HfSF2 [P4/mmm]; AM05; volume 20.5 Å³/atom
MnCdTe2 [R3m], lattice fixed to that of MnHgTe2; DFT-LDA; calculated band gap 0.21 eV; vs experimental value: unstrained MnCdTe2 (alloy, F-43m): band gap 2.1 eV (293 K, optical absorption edge)
HgZn3S4 [P3m1]; GGA-PBE (remark: without LO-TO splitting); top optical phonon 321 cm-1
In3Al2PSb4 [R3m]; GGA-PBEsol; calculated band gap 0.00 eV
HfTiW2Mo2 [Imm2], +1% equibiaxial strain in (001); SevenNet-l3i5 (machine-learned potential); energy relative to the unstrained cell 2.131 meV/atom; mean in-plane stress, positive in tension 1.889 GPa
Ti3Ni3GeSi2 [P-62m], lattice fixed to that of Ti3Pt3GeSi2; GGA-PBEsol; mean distance to the nearest neighbour 2.509 Å; mean distance from the Ni site to its 12 nearest neighbours 2.777 Å
Sr2PdO3 [Immm], +1.5% equibiaxial strain in (100); GGA-PBE (remark: doubtful: the gap is so narrow that the bands may be crossed or inverted); calculated band gap 0.10 eV
Cs3Rb [Fm-3m], -1% equibiaxial strain in (111); GGA-PBEsol; lattice constant a 11.70 Å; density 2.010 g/cm³; mean distance to the nearest neighbour 5.048 Å; shortest distance from Cs to its first shell of neighbours 5.047 Å; longest distance from Cs to its first shell of neighbours 5.115 Å; strain normal to the (111) plane 0.396 %